DFT results

[r²SCAN+D4] Cs3SbS3 (R3m): average volume per atom = 37.2 A^3/atom
[DFT (PBEsol)] Ta2AgLiSe6 (#146): average volume per atom = 21.8 A^3/atom
[WC] Au2Pb5O8 (#139): average volume per atom = 15.7 A^3/atom
[DFT (r2SCAN)] tetragonal zircon bismuth vanadate, ε_[001] = +3%, uniaxial: average volume per atom = 14.5 A^3/atom [observed: unstrained BiVO4 (I41/amd): volume = 14.63 Å³/atom (diffraction)]
[DFT (PBEsol)] Y2ScInN4 (P4mm): average volume per atom = 13.2 A^3/atom
[DFT (PBEsol)] ordered HgS0.4Se0.6 (#44): average volume per atom = 27.4 A^3/atom
[hybrid DFT (HSE06)] cristobalite-type aluminum phosphate (#82): average volume per atom = 16.0 A^3/atom [observed: AlPO4 (P3221): volume = 12.88 Å³/atom (298 K, diffraction)]
[DFT (r2SCAN)] calcium metavanadate (#12): average volume per atom = 14.2 A^3/atom
[PET-MAD-S 1.6 (machine-learned potential)] RbGaPH (P3m1): average volume per atom = 21.1 A^3/atom
[r²SCAN+SOC] AlAg2Ca3 (#123): average volume per atom = 25.2 A^3/atom
[hybrid DFT (HSE06)] Al3InAsBi3 (#25): average volume per atom = 31.0 A^3/atom
[DFT (PBEsol)] bcc indium: average volume per atom = 25.7 A^3/atom [observed: In (I4/mmm): volume = 26.02 Å³/atom (diffraction)]
[MACE-MPA-0 (machine-learned potential)] brownmillerite-type In2Sr2O5, biaxially strained by -2.4% in the (100) plane: average volume per atom = 15.8 A^3/atom [observed: unstrained In2Sr2O5 (Ima2): volume = 15.46 Å³/atom (diffraction)]
[PET-MAD-S 1.6 (machine-learned potential)] Li5RbH4At2 (#21): average volume per atom = 18.5 A^3/atom
[rigid-ion Morse (force field)] Ca5SrO6 (#12), biaxially strained by -1.5% in the (001) plane: average volume per atom = 13.9 A^3/atom
[DFT (PBEsol)] InCuSn2 (#123): average volume per atom = 22.2 A^3/atom